compound  symmetry  theory  volume per atom [A^3/atom]  expt.
LiSrB3S6  #9  PBE  21.8  volume = 20.75 Å³/atom (diffraction)
PtNi2CuAl6  P3m1  PET-OMat-S (machine-learned potential)  14.8  -
LuTaO4  C2/m  SevenNet-0 (machine-learned potential)  15.0  LuTaO4 (P2/c): volume = 11.92 Å³/atom (diffraction)
HfTa  #166  PBEsol  19.6  -
CuPt-ordered In0.5Ga0.5Sb  -  PET-MAD-S 1.6+D3(BJ) (machine-learned potential)  31.5  -
ordered NbMo1.5W0.5  #156  PBE  16.5  -
ordered ZnSe0.5S0.5  #115  PET-OMat-S (machine-learned potential)  21.9  -
ordered In0.4Al0.6As0.4P0.6  #8  PBEsol  23.2  -
TiMoAl6  #2  EAM (force field)  17.0  -
PtAu3  #12  EAM (force field)  17.4  -
Sc4AlCu3  #229  PBE  18.0  -
CaCdSn2O6  R3  PBE  13.6  -
ordered Sc0.4In0.2Al0.4N  #44  SevenNet-0 (machine-learned potential)  10.7  -
GaInO3  #148  SevenNet-0 (machine-learned potential)  11.6  GaInO3 (P63/mmc): volume = 11.42 Å³/atom (diffraction)
α-cristobalite SiO2  -  PBEsol  14.6  volume = 14.40 Å³/atom (338 K, diffraction)
cristobalite-type GeO2  #92  MACE-MPA-0 (machine-learned potential)  16.1  GeO2 (P42/mnm): volume = 9.26 Å³/atom (diffraction)